Computed values

* Mn5As in Cmmm: r2SCAN+SOC magnetic anisotropy constant 0.066 MJ/m³, magnetic anisotropy energy 0.0071 meV per magnetic atom
* silver antimonate in Fd-3m, #227, r2SCAN-optimized structure: G0W0@HSE06 calculated band gap 3.24 eV [expt.: band gap = 2.3 eV (powder, spectroscopic ellipsometry)]
* Fe₂CoZn intermetallic in P4/mmm, #123: r2SCAN+SOC orbital moments (spins along c, Fe) 0.058 μB, orbital moments (spins along c, Zn) -0.003 μB, orbital moments (spins along a, Fe) 0.051 μB, orbital moments (spins along a, Zn) -0.003 μB
* rhombohedral BiFeO₃ (11-20)/tetragonal InGaP₂ (112) [zincblende (110)] stack: r2SCAN+rVV10 work of separation 1.21 J/m², interface dipole -0.92 eV